{"formula": "Li2TaB4H2", "sg": "P6/mmm", "xc": "r2SCAN", "magnetization M [μB per atom]": 0.0}
{"formula": "KInOF2", "sg": "P4/mmm", "xc": "HSE06", "computed Eg^dir [eV]": 3.86}
{"formula": "LaAcGa2O6", "sg": "R32", "xc": "r2SCAN", "heat of formation [eV atom⁻¹]": -3.0}
{"formula": "chalcopyrite BeSiN2", "xc": "PBE", "volume per atom [Å³ per atom]": 8, "lab value": "BeSiN2 (Pna21): volume 8.36 Å³/atom (diffraction)"}
{"formula": "Li4AlNbO6", "sg": "C2", "xc": "r2SCAN", "remark": "the crystal is unstable", "oxidation potential vs. Li metal [V]": 3.02, "lower limit of the electrochemical stability window vs. Li [V]": 1.50, "span of the voltage stability range referenced to Li [V]": 1.52}
{"formula": "LiMn2FeO4", "sg": "I-42m", "xc": "r2SCAN", "volume per atom [Å³ per atom]": 12}
{"formula": "ordered AuI0.5Cl1.5", "sg": "P3112", "xc": "PET-MAD, harmonic (on a structure that the potential relaxed and DFT didn't)", "lowest zone-center optical phonon frequency (MLIP, imaginary shown as negative) [1/cm]": 16, "maximum phonon frequency at Γ from a machine-learned interatomic potential (no NAC) [1/cm]": 346, "lowest cell-doubling zone-boundary phonon frequency (MLIP, imaginary modes shown as negative) [1/cm]": 9, "largest imaginary phonon frequency from a machine-learning potential (given as negative, 0 if none) [1/cm]": 0, "phonon ω_max (MLIP) [1/cm]": 346, "first moment of the normalised phonon DOS from a machine-learned potential [1/cm]": 129}
{"formula": "ThCdTl2", "sg": "P4/mmm", "xc": "r2SCAN", "volume per atom [Å³ per atom]": 27}
{"formula": "Ta2NiSi2", "sg": "P4/mbm", "xc": "r2SCAN", "volume per atom [Å³ per atom]": 14}
{"formula": "EuPdSn2", "sg": "Cmcm", "xc": "r2SCAN", "maximum local moment m_max [μ_B]": 6.83, "spontaneous magnetization [T]": 0.85, "abs((N_↑ − N_↓)/(N_↑ + N_↓)) at EF [%]": 30, "E(lowest non-FM order) − E(FM) [meV per magnetic atom]": 0.0}
{"formula": "BaMgMnGe2", "sg": "I-4m2", "xc": "r2SCAN", "computed E_gap [eV]": 0.0}
{"formula": "CeFe8Ni4", "sg": "I4/mmm", "xc": "r2SCAN", "heat of formation [eV atom⁻¹]": -0.1}
{"formula": "Th2ReOs3", "sg": "R-3m", "xc": "r2SCAN", "heat of formation [eV atom⁻¹]": -0.3}
{"formula": "Be2NF", "sg": "I-42d", "xc": "r2SCAN", "heat of formation [eV atom⁻¹]": -1.9}
{"formula": "Mn2MoSn", "sg": "I4/mmm", "xc": "r2SCAN", "magnetization M [μB per atom]": 0.0}
{"formula": "SrH2", "sg": "Fm-3m", "case": "gap: HSE06, wavelength: 589, thickness: 500", "xc": "r2SCAN with independent particles and HSE06's gap, at long wavelengths", "zero-frequency IPA refractive index n(0)": 1.78, "long-wavelength birefringence in the independent-particle approximation": 0.000}
{"formula": "AuInSe2", "sg": "Pccm", "xc": "HSE06", "computed Eg^dir [eV]": 2.51}
{"formula": "MnFeO2", "sg": "C2/m", "case": "gap: own, wavelength: 589, thickness: 500", "xc": "r2SCAN+U with independent particles and r2SCAN+U's gap, at long wavelengths", "zero-frequency IPA refractive index n(0)": 2.21, "long-wavelength birefringence in the independent-particle approximation": 0.026}
{"formula": "UXeF9", "sg": "P-1", "xc": "r2SCAN+D4", "magnetization M [μB per atom]": 0.0}
{"formula": "K3YIr2O9", "sg": "P-6m2", "xc": "r2SCAN", "mass density [g/cm3]": 5.54, "energy above the convex hull of competing phases [meV atom⁻¹]": 59, "E_coh [eV atom⁻¹]": 4.73}
{"formula": "BaLuCuTe3", "sg": "Cmcm", "xc": "HSE06", "computed Eg^dir [eV]": 1.49}
{"formula": "Cs2Ba(O2)2", "sg": "I-42d", "xc": "r2SCAN", "mass density [g/cm3]": 4.84, "energy above the convex hull of competing phases [meV atom⁻¹]": -3, "E_coh [eV atom⁻¹]": 3.66}
{"formula": "AlCrO3", "sg": "R-3", "case": "element: Cr", "xc": "PBEsol+U+V (U and V by linear response)", "largest atomic magnetic moment from PBEsol+U+V [μ_B]": 2.47}
{"formula": "ScZr6In", "sg": "Pmmn", "xc": "r2SCAN", "computed E_gap [eV]": 0.0}
{"formula": "ZnWO4", "sg": "P6422", "xc": "PBE", "mass density [g/cm3]": 4.02, "energy above the convex hull of competing phases [meV atom⁻¹]": -36, "E_coh [eV atom⁻¹]": 5.62, "lab value": "ZnWO4 (P2/c): density 7.87 g/cm³"}
{"formula": "LiZnP", "sg": "F-43m", "xc": "r2SCANh", "computed E_gap [eV]": 2.0, "lab value": "band gap 2.12 eV (95 K)"}
{"formula": "Pt8In2B", "sg": "P4/mmm", "xc": "r2SCAN", "magnetization M [μB per atom]": 0.0}
{"formula": "Cu2MnSnSe4", "sg": "I-4", "xc": "r2SCAN", "G-modulus [GPa]": 22, "Young's modulus [GPa]": 59}
{"formula": "SiAs2O4F2", "sg": "P1", "xc": "PBE", "volume per atom [Å³ per atom]": 21}
{"formula": "Cr3VO6", "sg": "R3", "xc": "r2SCAN+U", "G-modulus [GPa]": 99, "Young's modulus [GPa]": 259}
{"formula": "Sr4Co3IrO12", "sg": "P1", "xc": "r2SCAN+U", "heat of formation [eV atom⁻¹]": -2.0}
{"formula": "Hf5CuSb2", "sg": "I4/mcm", "xc": "r2SCAN", "computed E_gap [eV]": 0.0}